Fe2CoAl [P4/mmm], neutral Co vacancy, 32-atom cell, from the pure elements / DFT (PBE) / formation energy 1.56 eV
MgZn3O4 [Pm-3m], neutral Mg-on-Zn antisite, 32-atom cell / LDA (VWN) / computed widest gap near the Fermi level 1.328 eV / computed gap between filled and empty levels 1.328 eV; vs lab value: MgZn3O4 (alloy, P63mc): band gap 3.83 eV (film, optical absorption)
PbSi2C3 [Imm2] / PET-OMat-S (machine-learned potential) / formation energy 0.38 eV per atom
FeNi [C2/m] / DFT (PBE) / volume 11.3 Å³ per atom; vs lab value: FeNi (P4/mmm): volume 11.49 Å³/atom (diffraction)
cubic aluminum fluoride / DFT (PBEsol) / volume 11.7 Å³ per atom; vs lab value: AlF3 (R-3c): volume 10.92 Å³/atom (diffraction)
half-Heusler SnAuSc(1 1 0) slab, film thickness 11.5 Å / DFT (r2SCAN) / work function 4.22 eV
ZrTiSe4 [P2/m] / PBE+D3(BJ) / lattice constant a 5.911 Å / lattice constant b 3.609 Å / lattice constant c 6.257 Å / density 5.659 g/cm³ / mean distance to the nearest neighbour 2.585 Å / β of the conventional cell 90.08 °
ordered Na0.75Li0.25S [P3m1] / DFT (PBEsol) / lattice constant a 4.346 Å / lattice constant c 19.93 Å
ZnCd3S4 [P-43m] / PET-OMAD-S+D3(BJ) (machine-learned potential) / elastic Debye temperature 239.9 K
Al2Ni2ZrHf [P-62m], neutral Zr vacancy, 36-atom simulation cell, with respect to the elemental phases / DFT (PBEsol) / formation energy 3.62 eV
NiCoFe2B2(1 1 0) slab [Fmm2], film thickness 3.6 Å / DFT (PBEsol) / work function 4.24 eV
In3Al2As2Sb3 [Imm2], neutral Sb-on-In antisite (site 2 of 3), 30-atom cell / hybrid DFT (HSE06) (remark: doubtful: the step to a band edge, which was taken from another method's bands, may not hold here) / computed widest gap near the Fermi level 0.412 eV / computed gap between filled and empty levels 0.412 eV
Pt2TiTeSSe4, 2D sheet / rSCAN / ionization energy 5.03 eV
matlockite-type lanthanum oxychloride(1 0 0) slab, film thickness 10.3 Å / WC / electron affinity 1.48 eV
Zn3Cd3Se3Te2S [Cm] / DFT (PBEsol) / density 5.576 g/cm³ / mean distance to the nearest neighbour 2.484 Å / lattice constant a 7.263 Å / lattice constant b 12.60 Å / lattice constant c 7.292 Å / β of the conventional cell 109.3 °
ordered GaSe0.5S0.5 [P6_3mc], 2D sheet, 2-layer slab / DFT (LDA) / hole mass (harmonic mean over directions) 2.868 m_e